DFT results

- BaSr2Mn2O8 in R3m: r2SCAN volume 14 Å³ per atom
- Cd2 Mg1 S1 Te2 in C2, #5: r2SCAN0 (remark: doubtful) volume 27 Å³ per atom
- SrNbP2O8 in C2/m: PET-OMat-S (machine-learned potential) volume 14 Å³ per atom
- Be2SiCN4 in I212121: PET-MAD-S 1.6 (machine-learned potential) volume 7 Å³ per atom
- Mg2 O7 Ta2 in Fd-3m, #227: PBEsol volume 12 Å³ per atom
- pilsenite (Bi4Te3) in R-3m: HSEsol volume 34 Å³ per atom [experiment: volume = 34.22 Å³/atom (diffraction)]
- Al8 Fe3 Ru1 in Immm, #71: LDA volume 13 Å³ per atom
- Li3 Nb1 O4 in I4/mmm, #139, (110) plane strained biaxially by +1.5%: B3PW91 volume 9 Å³ per atom [experiment: unstrained Li3 Nb1 O4 (C2/m): volume = 9.48 Å³/atom (300 K, diffraction)]
- Ir1 S2 Te1 in C2/m, #12: r2SCAN volume 21 Å³ per atom
- Al1 In1 Se2 in I4/mcm, #140: HSE06 volume 26 Å³ per atom
- C2 N1 V1 Zr2 in P-3m1, #164: PBEsol volume 11 Å³ per atom
- Ga2 S1 Se2 in Imm2, #44: vdW-DF3-opt1 volume 23 Å³ per atom
- Cd1 Hg2 Mn2 O5 in R3m, #160: r2SCAN volume 15 Å³ per atom
- CaGa2TiO6 in R3: r2SCAN volume 11 Å³ per atom
- Al3 As1 In1 P2 Sb1 in Amm2, #38, under an applied pressure of 1.5 GPa: GFN1-xTB (tight binding) volume 22 Å³ per atom
- Ba1 Hf2 O6 Sr1 in R3, #146: PBEsol volume 15 Å³ per atom